r²SCAN+rVV10 predicts that MnAuAs in P4/nmm (at the lattice parameters of CuMnAs) has a largest spin moment on one atom of 3.671 μB.
LDA+U predicts that NaKNiF4 in I4mm (+2.4% biaxial strain in the (001) plane) has a largest spin moment on one atom of 1.759 μB.
PBE+U gives NaCuMnO2 in Pnma a largest spin moment on one atom of 4.170 μB.
r²SCAN gives CsCo3F10 in Pma2 a largest spin moment on one atom of 3.170 μB.
GGA-PBEsol predicts that Cd3MnSeTe3 in Amm2 (under 4 GPa) has a largest spin moment on one atom of 4.065 μB.
rSCAN gives SbFeO3 in P4mm (remark: not the ground state) a largest spin moment on one atom of 4.007 μB.
PBE+U gives Ga2Cu4Eu in I4/mcm a largest spin moment on one atom of 6.740 μB.
When Co (cubic close-packed (fcc), nanocrystalline, Fm-3m) is measured, the ordered moment is 1.8 μB (film, 21.6 nm, for Co, 300 K, SQUID magnetometry). GGA-PBEsol gives Co in Fm-3m a largest spin moment on one atom of 1.690 μB.
r²SCAN gives VCd2ScO6 in Cmc2_1 a largest spin moment on one atom of 0.000 μB.
WC gives La2ScFeO6 in Pm a largest spin moment on one atom of 3.460 μB.
r²SCAN gives Co2K7RbO6 in C2/m a largest spin moment on one atom of 2.510 μB.
PBE+D3(BJ) predicts that CuK2F4 in P2_1/c has a largest spin moment on one atom of 0.656 μB.
GGA-PBE predicts that V2CuSi4 in Cmcm has a largest spin moment on one atom of 0.000 μB.
PBE+U gives LiNiRuO4 in P21 a largest spin moment on one atom of 1.790 μB.
GGA-PBE gives rutile VO2 in P4_2/mnm (AFM, alternating (001) planes) (remark: doubtful) a largest spin moment on one atom of 0.000 μB.
GGA-PBEsol gives MnLa2Ba2O6 in I4/mmm (uniaxially strained by -1.5% along [110]) a largest spin moment on one atom of 3.416 μB, an energy relative to the unstrained cell of 1.653 meV/atom and a uniaxial stress, positive in tension of -2.059 GPa.